Calculated properties

## orthorhombic NbW2MoSi8 (space group Cmmm), -3% biaxial strain in the (100) plane
DFT-r2SCAN results
remark: doubtful: the average over energy may be far from the value at the Fermi level itself, and can even change the other way
DOS near EF (about ±0.4 eV): 0.206 states/eV per atom

## Ag4Cu5Sn2Sb (space group Cm), -1.5% biaxial strain in the (001) plane
PET-MAD-S 1.6 (machine-learned potential) results
remark: doubtful: it relaxed to a cell whose proportions differ from the given one's by over 8%
energy relative to the unstrained structure: 1.486 meV per atom
avg. in-plane stress (+ = tension): -0.970 GPa

## InGaNAs (space group Pm), +0.5% uniaxial strain along [010]
PBE+D4 results
calculated bandgap: 0.00 eV

## ZrSiO4 (space group P63mc)
rigid-ion Morse (force field) results
volume per atom: 24.4 Å^3/atom
experimental value: ZrSiO4 (I41/amd): volume = 10.93 Å³/atom (diffraction)

## cubic ordered ZnHf0.5Zr0.5O3 (space group Fm-3m)
DFT-PBEsol results
calculated bandgap: 0.00 eV

## tetragonal YScPb (space group I4/mmm)
PET-OMat-S (machine-learned potential) results
arithmetic mean of the Voigt and Reuss shear moduli: 33.10 GPa
isotropic Young's modulus in the Voigt–Reuss–Hill (VRH) scheme: 83.30 GPa
C11: 83.38 GPa
C12: 43.10 GPa
C13: 36.66 GPa
C33: 122.3 GPa

## InAlSe3 (space group Cm)
DFT-PBEsol results
conduction-band effective mass: 0.14 m0

## triclinic YTaBr7Cl (space group P1), +2.4% biaxial strain in the (100) plane
optB88-vdW results
remark: doubtful
conduction-band effective mass: 1.89 m0